## GaB$_2$Al$_3$N$_6$ (space group P31m), V$_\text{B}$[0] center, calculated in a cell of 36 atoms
PBEsol results
largest spin moment on one atom: 0.438 μB

## tetragonal WO3 (space group P4/ncc), (100) surface, 10.5 Å film
r2SCAN results
electron affinity: 7.24 eV
expt.: WO3 (P21/c): electron affinity = 6.4 eV

## Na$_2$CuAgCo$_4$O$_8$ (space group P-1)
rSCAN results
remark: doubtful: it includes the strain energy of another functional's geometry
energy of mixing from NaAgCo2O4 and NaCuCo2O4 in the C2/m structure: 11.03 meV/atom

## IrCo (space group C2/m), (001) surface, 8.6 Å film
PBEsol results
surface energy: 3.38 J/m²

## YGaAlN3 (space group Cm), Si substituting for Ga, 1 in 6
LDA results
lattice constant a: 5.715 Å
lattice constant b: 10.13 Å
lattice constant c: 5.084 Å
mean distance from the doped site to its 4 nearest neighbours: 1.759 Å
change in volume per atom: -1.447 %

## ordered In$_{0.75}$Al$_{0.25}$N(11-20) (space group P3m1), 8.6 Å thick
PBE results
theoretical band gap: 0.66 eV

## Ta5NbO9Se3 (space group P31m)
PBE+D3(BJ) results
formation energy: -1.81 eV per atom

## rock-salt NbC, Hf$_\text{Nb}$ center, 1 in every 16 substituted
PBEsol results
substitution energy: -0.74 eV

## Cd$_2$ZnS$_2$Se(010) (space group Imm2), 6.1 Å thick
PBEsol results
ionization potential: 5.52 eV

## Ca$_2$Mn$_3$O$_8$ (space group C2/m)
PBEsol results
lattice constant a: 10.96 Å
lattice constant b: 5.810 Å
lattice constant c: 4.921 Å
expt.: a = 11.023, b = 5.846, c = 4.943 Å (300 K, neutron powder diffraction, on the paper's own axes)

## 4H-SiC(10-10), film thickness: 10.7 Å, termination: H
PW91 results
electron affinity: 2.47 eV

## ordered Mg$_{0.8}$Zn$_{0.2}$O (space group R-3m), V$_\text{Zn}$[0] center, calculated in a cell of 40 atoms
PBEsol0 results
theoretical widest gap near the Fermi level: 4.895 eV
theoretical gap between filled and empty levels: 0.000 eV
net spin moment of the cell: 2 μB
largest spin moment on one atom: 0.252 μB

## corundum-type In2O3 (space group R-3c), Hg substituting for In, 1 in 12
r2SCAN results
net spin moment of the cell: 1 μB
largest spin moment on one atom: 0.138 μB

## In2GaS4 (space group P3m1), neutral In vacancy (4-fold site), 28-atom cell
RPBE+D3 results
remark: doubtful
density of states within about 0.4 eV of the Fermi level: 0.117 states/eV per atom

## HfSiC$_2$ (space group R3m)
PBE results
lowest optical phonon at the zone centre (negative if imaginary): 129.7 cm⁻¹

## CdCuO2 (space group P3m1), Fe substituting for Cu (site 2 of 2), 12.5% Fe
PBEsol results
density of states within about 0.4 eV of the Fermi level: 0.542 states/eV per atom
largest spin moment on one atom: 3.188 μB

## Sn$_3$SeTe$_2$ (space group P-3m1)
MACE-MPA-0 (machine-learned potential) results
volume: 30.9 Å³ per atom

## CuPt (space group P4/mmm)
LAK results
remark: doubtful
density of states within about 0.4 eV of the Fermi level: 0.751 states/eV per atom

## TiRuO$_4$(100) (space group Cmmm), 6.4 Å thick
WC results
remark: doubtful: it includes the strain energy of another functional's geometry
surface energy: 0.99 J/m²

## alpha′-CoFe, V$_\text{Fe}$[0] center, Co-rich limit, 32-atom supercell
SevenNet-l3i5 (machine-learned potential) results
formation energy: 1.45 eV

## Li3Ga2 (space group R-3m), (0001) surface, 13.8 Å film
PBEsol results
mean distance to the nearest neighbour: 2.620 Å
distance between the film's outermost nuclei: 12.52 Å
shortest distance between two atoms: 2.573 Å

## BAl$_2$InSb$_2$As$_2$ (space group Amm2)
PBEsol results
theoretical band gap: 0.00 eV

## ZrTi$_2$N$_3$ (space group Immm)
PET-OMAD-S (machine-learned potential) results
shear modulus (Hill average): 140.0 GPa
Young's modulus (Hill average): 355.6 GPa

## ordered InSe$_{0.5}$S$_{0.5}$ (space group R3m), 2D slab, layer count 3
r2SCAN+D3(BJ) results
remark: doubtful
ionization potential: 6.04 eV